First-principles data

In the lab, unstrained Ag5Zn8 (I-43m) shows a volume of 15.62 Å³/atom (diffraction). At the GGA-PBEsol level, Ag₅Zn₈ (No. 217) (-3% uniaxial strain parallel to [111]) shows a mean atomic volume of 15.0 Å³ per atom.
At the TPSS level, body-centered cubic potassium shows an electronic DOS in a window of about ±0.2 eV centered on the Fermi energy of 0.783 states/eV per atom and an average v_F of 8.016 10⁵ m/s.
At the rVV10 level, GeBi2SeTe3 (R3m) (remark: doubtful: it includes the strain energy of another functional's geometry) shows an E_f of -0.02 eV/atom.
At the r²SCAN level, PtAgCuAl (No. 47) (-0.8% uniaxial strain parallel to [010]) shows an electronic DOS in a window of about ±0.2 eV centered on the Fermi energy of 0.344 states/eV per atom, an average v_F of 7.746 10⁵ m/s, a strain-induced change in total energy of 0.207 meV per atom and a uniaxial tensile stress (negative in compression) of -0.272 GPa.